{"formula": "PtRh5", "sg": "Cmmm, no. 65", "xc": "WC", "calculated VBM–CBM gap [eV]": 0.0}
{"formula": "ordered WGe0.5Si1.5", "sg": "P4/nmm, no. 129", "xc": "DFT (PBEsol)", "bulk modulus B [GPa]": 222}
{"formula": "Ba2V2O7", "sg": "C2/m", "xc": "hybrid DFT (HSE06)", "calculated VBM–CBM gap [eV]": 4.9, "experiment": "Ba2V2O7 (P-1): band gap 3.09 eV (powder, UV-visible absorption edge)"}
{"formula": "TiLi2O3", "sg": "Imm2, no. 44", "xc": "DFT (r2SCAN)", "directionally averaged lattice thermal conductivity κ_L at 300 K [W m-1 K-1]": 10.10, "Tr(κ_L)/3 at 300 K with zero isotopic mass variance [W m-1 K-1]": 10.23, "experiment": "TiLi2O3 (C2/c): thermal conductivity 3 W/(m K) (polycrystal, 300 K, laser flash diffusivity and heat capacity)"}
{"formula": "NbZr2N3", "sg": "Immm, no. 71", "xc": "SOGGA", "volume [Å³ per atom]": 11}
{"formula": "GaRu2Y2", "sg": "Immm, no. 71", "xc": "SevenNet-0 (machine-learned potential)", "remark": "without LO-TO splitting", "highest phonon wavenumber at q = 0 (without LO–TO splitting) [cm^-1]": 223}
{"formula": "SnCu4In", "sg": "F-43m, no. 216", "case": "on the lattice of AgCu4Sn", "xc": "WC", "calculated VBM–CBM gap [eV]": 0.0}
{"formula": "Zn3MgS2Te2", "sg": "C2, no. 5", "case": "-0.8% uniaxial strain along [100]", "xc": "PET-OMat-S (machine-learned potential)", "lowest optical phonon frequency at Γ (imaginary shown as negative) [cm^-1]": 65.65}
{"formula": "Hg2Cd3MgTe6", "sg": "P3m1, no. 156", "case": "+3.6% uniaxial strain along [1-100]", "xc": "MACE-MPA-0 (machine-learned potential)", "lowest optical phonon frequency at Γ (imaginary shown as negative) [cm^-1]": 16.66}
{"formula": "Al5P4Sb", "sg": "Imm2", "xc": "DFT (PBEsol)", "lowest optical phonon frequency at Γ (imaginary shown as negative) [cm^-1]": 65.70}
{"formula": "Mn2Ti8ZrHf", "sg": "P-1, no. 2", "xc": "r²SCAN+rVV10", "density of electronic states g(E) within roughly 0.4 eV on either side of the Fermi level [states/eV per atom]": 0.854}
{"formula": "PbTiO3", "sg": "P21/m", "case": "+1.5% biaxial strain in the (100) plane", "xc": "DFT (r2SCAN)", "lowest optical phonon frequency at Γ (imaginary shown as negative) [cm^-1]": 43.24, "orientationally averaged electronic relative permittivity ε_r,∞": 4.935, "long-wavelength index of refraction (isotropic average)": 2.221, "experiment": "unstrained PbTiO3 (P4mm): electronic permittivity 6.25; unstrained PbTiO3 (tetragonal, P4mm): refractive index 2.75 (at 589 nm)"}
{"formula": "CoGe2", "sg": "Cmce, no. 64", "case": "+5.4% shear strain between [001] and [100]", "xc": "DFT (r2SCAN)", "remark": "without LO-TO splitting", "highest phonon wavenumber at q = 0 (without LO–TO splitting) [cm^-1]": 297}
{"formula": "Ga2In3As2P3", "sg": "R3m, no. 160", "xc": "hybrid DFT (HSE06)", "calculated lowest direct bandgap [eV]": 0.768}
{"formula": "NbHfSiN", "sg": "R3m, no. 160", "xc": "hybrid DFT (HSE06)", "formation energy [eV/atom]": -0.8}
{"formula": "Tl2VF4", "sg": "I4/mmm, no. 139", "case": "+1.6% biaxial strain in the (001) plane", "xc": "HISS", "maximum local spin moment [μ_B]": 2.443, "energy relative to the unstrained structure [meV per atom]": 2.791, "average in-plane normal stress (+ tensile, − compressive) [GPa]": 1.547}